Crystal & Space group & Case & Theory & Remark & Result & experimental value \\
\hline
SnSiO4 (010) & Cmmm, orthorhombic & t_film = 6.4 Å & HSE06@PBE & - & calculated energy gap 3.32 eV & - \\
BaSrBi & I4/mmm & (100) surface, 5.1 Å film & PET-MAD-S 1.6 (machine-learned potential) & - & surface energy σ 0.32 J/m2 & - \\
indium oxide In2O3 & C2/m, monoclinic & (110)-oriented surface, t_film = 12.7 Å & PBEsol & - & average nearest-neighbor distance 2.050 Å; slab thickness between the outermost nuclei 12.06 Å; min. internuclear distance 1.980 Å & - \\
Cr3NiSb4 & P-3m1 & As substituting for Sb (next to 6 Cr), 25% As & WC & - & density of states within about 0.4 eV of the Fermi energy 0.707 states/eV per atom; near-EF spin polarization 2.57 %; net μ_spin per cell 7.714 μ_B; largest local magnetic moment (spin contribution) 2.535 μ_B & - \\
AlIn2NP2 (11-20) & P3m1, trigonal & t_film = 3.8 Å & RPBE & - & EA 3.57 eV & - \\
potassium niobium oxide K3NbO8 & I-42m, tetragonal & - & r2SCAN & - & lattice parameter a 6.809 Å; lattice constant c 7.764 Å & a = 6.803 Å (powder X-ray diffraction) \\
La2S2Te & Fmmm, orthorhombic & - & HSE06+D3(BJ) & - & calculated energy gap 1.83 eV & - \\
tetragonal TiBaO3 & - & - & LDA & - & calculated largest eigenvalue gap in the neighborhood of the Fermi level 1.746 eV; calculated energy separation between the highest filled and lowest empty states 1.746 eV & band gap 3.4 eV (bulk) \\
Ni-Cu compound NiCu & C2/m, monoclinic & (001)-oriented surface, t_film = 16.8 Å & AM05 & - & work function Φ 4.53 eV & - \\
spinel Al5CuS8 & - & point defect V(S)^0 (next to 3 Al and 1 Cu), 28 atoms per supercell, pure elements as reference & PBE+D3 & doubtful: it includes the strain energy of another functional's geometry & defect formation enthalpy ΔHf 4.11 eV & - \\
ZrO2 & P42/nmc & (100) surface, 5.4 Å film & r2SCAN & - & VBM depth below vacuum 5.18 eV & - \\
WNbS2Se2 & Cm, monoclinic & isolated sheet, 1 layer thick & PBE+D3(BJ) & - & average nearest-neighbor distance 2.463 Å; geometric thickness (center to center of the outermost atoms) 3.282 Å; lattice parameter a 3.303 Å; length of lattice vector b 5.730 Å & - \\
zinc cadmium tin oxide ZnCdSn2O6 & R3, rhombohedral & - & PBEsol & - & V/N 12.2 Å³ per atom & - \\
Mg4TeSe3 & P-43m & Bi substituting for Se, 1 in 12 & PBEsol & - & lattice parameter a 6.102 Å; ⟨dNN⟩ (dopant site, 4-fold coordination) 2.846 Å; relative change in volume per atom 1.990 % & - \\
SnSi3O8 & C2/m, monoclinic & - & PBE & - & ΔHf -2.24 eV per atom & - \\
SiSn (100) & Imm2, orthorhombic & slab thickness 4.2 Å, H-passivated & r2SCAN & - & EA 2.98 eV & - \\
barium calcium lead oxide Ba2CaPbO & P4/mmm, tetragonal & - & SevenNet-l3i5 (machine-learned potential) & - & Hill shear modulus 17.41 GPa; Hill-averaged Young's modulus 44.96 GPa; highest Gamma-point phonon wavenumber of the calculated cell 175.5 cm^-1 & - \\
Co & Fm-3m & Pt substituting for Co, 1 in 27 & r2SCAN & doubtful: it includes the strain energy of another functional's geometry & ΔE_sub 0.01 eV & - \\
molybdenum silicide MoSi & P213, cubic & (001)-oriented surface, t_film = 4.8 Å & LDA & - & calculated energy gap 0.00 eV & - \\
C1b PtMnSb & - & point defect Sb(Mn)^0, 24 atoms per supercell, pure elements as reference & r2SCAN & doubtful: it includes the strain energy of another functional's geometry & defect formation enthalpy ΔHf 1.51 eV & - \\
potassium sodium hydride KNaH2 & - & (110) thin film, slab thickness ca. 10 Å, Miller indices {100} in the underlying cubic lattice, Tl substitution at the outermost K positions & HSE06@PBE & - & calculated direct band gap 2.190 eV & - \\
Sc4AsP3 & Pm-3m, cubic & - & LDA & - & ΔHf -1.59 eV per atom & - \\
iron oxide Fe2O3 & R-3c, rhombohedral & (0001)-oriented surface, t_film = 4.4 Å & PBEsol & doubtful & average nearest-neighbor distance 1.781 Å; slab thickness between the outermost nuclei 3.157 Å; min. internuclear distance 1.758 Å & - \\
titanium telluride Ti5Te4 & I4/m, tetragonal & point defect Ti(i)^0, supercell size: 27 atoms, chemical potential limit: Te-rich & PBE & - & defect formation enthalpy ΔHf 2.88 eV & - \\